DFT results

In the lab, AgSbS2 (C2/c) shows a volume of 23.17 Å³/atom (diffraction). We ran PET-OMat-S (machine-learned potential) on AgSbS2 (space group R-3m) and found that its V/N is 21.5 Å3/atom.